crystal	space group	system	theory	remark	result	expt.
Sc4FePd2Zn	R-3m	-	DFT (PBEsol)	-	ΔEf -0.56 eV per atom	-
potassium iron oxide (K6Fe2O5)	Cm, No. 8	+0.8% uniaxial deformation along [001]	DFT (PBEsol)	doubtful	electron band mass 1.65 mₑ	-
TiWCSi	R3m, No. 160	ε_biax = +2.4% in the (0001) plane, all other strains zero	HSE06 hybrid DFT	-	electronic DOS in a window of about ±0.2 eV centered on the Fermi energy 0.495 states/eV per atom; average vF 4.530 10⁵ m/s	-
C8H20AsLiO4	C2/c, No. 15	external pressure of 6 GPa	PBEsol+D3(BJ)	-	highest spin moment of any atom 0.723 Bohr magnetons	-
hafnium vanadium titanium oxide (Hf2VTiO8)	C222, No. 21	-	r2SCAN meta-GGA	-	net magnetization 0.08 Bohr magnetons per atom	-
Y2TaN3O	Immm, No. 71	at the lattice parameters of La2TaN3O	HISS	-	computed electronic band gap 2.01 eV	-
BaCaAl4Se4Te4	C222	-	r2SCAN meta-GGA	-	threshold energy for strong absorption (10 per micrometer) 3.421 eV; reflectivity at 589 nm 20.48 %; n at 589 nm 2.654; k (589 nm) 0.000; n at 193 nm 1.828; k (193 nm) 2.104	-
lithium iron selenide (LiFeSe2)	P6_3mc, No. 186	-	DFT (PBEsol)	-	ΔEf -0.58 eV per atom	-
V7Pd intermetallic	I4/mmm, No. 139	-	r2SCAN meta-GGA	-	cell volume per atom 13.4 Å³/atom	-
titanium molybdenum cobalt silicide (Ti3MoCo2Si3)	Amm2, No. 38	-1% isotropic strain within the (001) plane	HSEsol+SOC	-	computed electronic band gap 0.00 eV	-
scandium indium hafnium selenide (Sc3In3HfSe8)	R-3m, No. 166	-	BEEF-vdW	-	θD^el 225.0 K	-
ZnS	P3m1	-	HSE06 hybrid DFT	-	computed electronic band gap 3.41 eV	ZnS (sphalerite, F-43m): band gap 3.6 eV (at Γ)
Ga2Se2Te	I41md	-0.75% biaxial strain in the (001) plane	GW (G₀W₀@HSE06)	-	computed electronic band gap 3.15 eV	-
lanthanum indium telluride (La4In5Te13)	Pbam, No. 55	-	DFT (PBEsol)	-	cell volume per atom 32.4 Å³/atom	-
BaHfSb2O8	C2/m, No. 12	+1.5% isotropic strain within the (001) plane	LMBJ	-	computed electronic band gap 4.79 eV	-
Ti5Ga3 intermetallic	Cmmm, No. 65	-	r2SCAN meta-GGA	-	cell volume per atom 15.9 Å³/atom	Ti5Ga3 (P63/mcm): volume 16.55 Å³/atom (diffraction)